When In$_2$As$_3$Al$_3$N$_8$ (space group Pm, #6) is calculated with PET-OMat-S (machine-learned potential) (remark: without LO-TO splitting), the highest phonon wavenumber at q = 0 (without LO–TO splitting) is 834 cm^-1.
We ran vdW-DF on silica (SiO$_2$) (space group I4$_1$/amd, #141) and found that its total energy with respect to the P3221 structure is 204.6 meV per atom.
We ran MACE-MPA-0 (machine-learned potential) on rock-salt gallium phosphide (space group Fm$\bar{3}$m, #225) and found that its E$_f$ is -0.1 eV atom⁻¹. When GaP (F-43m) is measured, the formation enthalpy is -24 kcal/mol (298 K).
We ran PW91 on CaSrSn$_2$O$_6$ (space group Fm$\bar{3}$m, #225) (remark: doubtful) and found that its orientationally averaged effective hole mass (harmonic average) is 1.031 m₀.
We ran DFT-LDA on GeSi3 (space group Pmc21) (+6.75% shear strain between [001] and [100]) and found that its E(ε) − E(0) is 14.07 meV per atom and its tangential stress is 3.319 GPa.
When ferroelectric lithium tantalate is calculated with PET-MAD-S 1.6 (machine-learned potential), the V/N is 10 A^3/atom. Measurements on it find a volume of 10.57 Å³/atom (293 K, diffraction).
We ran DFT (PBEsol) on ScInSi$_2$O$_7$ (space group C2, #5) (at 6 GPa) and found that its lattice constant a is 6.516 Å, its cell length b is 8.435 Å, its length of lattice vector c is 4.674 Å, its calculated density is 4.338 g/cc, its average nearest-neighbor distance ⟨d$_{NN}$⟩ is 1.713 Å and its shortest Sc–neighbor distance in the first coordination shell is 2.053 Å.
When BeHgZn6S8 (space group P3m1) is calculated with PET-MAD-S 1.6 (machine-learned potential), the G$_{VRH}$ is 31.63 GPa, the Young's modulus E in the Hill approximation is 83.00 GPa, the C$_{11}$ is 113.7 GPa, the C$_{12}$ is 53.98 GPa, the C$_{13}$ is 45.37 GPa and the C$_{33}$ is 147.6 GPa.
We ran DFT (PBEsol) on In$_3$As$_2$Sb (space group P3m1, #156) (-1.5% uniaxial strain along [11-20]) and found that its V/N is 30 A^3/atom.
When CdZn$_4$S$_5$ (space group I$\bar{4}$m2, #119) is calculated with MACE-MPA-0 (machine-learned potential), the G$_{VRH}$ is 27.17 GPa, the Young's modulus E in the Hill approximation is 71.72 GPa, the C$_{11}$ is 112.1 GPa, the C$_{12}$ is 28.92 GPa, the C$_{13}$ is 56.42 GPa and the C$_{33}$ is 90.08 GPa.
When HfWCSi (space group R3m) is calculated with PET-OMat-S (machine-learned potential) (remark: without LO-TO splitting), the highest phonon wavenumber at q = 0 (without LO–TO splitting) is 643 cm^-1.
We ran rSCAN on BeAl$_2$P$_2$S (space group P$\bar{6}$m2, #187) (on the lattice of BeSc2P2S) and found that its calculated electronic band gap is 0.7 eV.
When nickel bromide (NiBr$_2$) (space group R$\bar{3}$m, #166) (+0.8% biaxial strain in the (0001) plane) is calculated with PBE+D3(BJ), the V/N is 23 A^3/atom. Measurements on unstrained NiBr2 (R-3m) find a volume of 24.21 Å³/atom (diffraction).
When TaNbV$_2$O$_{10}$ (space group Amm2, #38) (+3% biaxial strain in the (001) plane, other dimensions held) is calculated with TPSS, the calculated minimum direct energy gap is 1.819 eV.
We ran HSE06@PBE on W2SSe3 (space group C2/m) (+4.5% shear strain between [010] and [100]) and found that its calculated minimum direct energy gap is 1.780 eV.
When cubic lanthanum aluminate (-3% uniaxial strain along [111]) is calculated with DFT (PBEsol), the E(ε) − E(0) is 12.47 meV per atom and the tension-positive uniaxial stress is -12.35 GPa.
We ran PW91 on PbZrTe$_3$ (space group P6$_3$/mmc, #194) and found that its calculated electronic band gap is 0.0 eV.
When AuTe2I (space group No. 51) (-2% isotropic strain within the (001) plane) is calculated with DFT (PBEsol), the V/N is 29 A^3/atom. In experiments on unstrained AuTe2I (Pmma), the volume is 30.24 Å³/atom (diffraction).
We ran MACE-MPA-0 (machine-learned potential) on tetragonal zirconia (remark: without LO-TO splitting) and found that its highest phonon wavenumber at q = 0 (without LO–TO splitting) is 598 cm^-1. In the lab, it shows a highest zone-centre phonon of 648 cm⁻¹ (tetragonal, powder, Raman spectroscopy).
We ran PET-OMAD-S (machine-learned potential) on Zr5Nb (space group Pmm2) and found that its V/N is 21 A^3/atom.
When Na$_2$YTe$_2$F (space group Cmmm, #65) is calculated with DFT (PBEsol), the E$_f$ is -1.6 eV atom⁻¹.
When rock-salt gallium nitride is calculated with DFT (PBEsol), the V/N is 10 A^3/atom. Experiment gives GaN (P63mc) a volume of 11.52 Å³/atom (diffraction).
We ran AM05 on Mg2SnGeO6 (space group R3) and found that its V/N is 11 A^3/atom.
We ran PBE+D3(BJ) on CaCdZn$_6$S$_8$ (space group P$\bar{4}$2m, #111) and found that its V/N is 22 A^3/atom.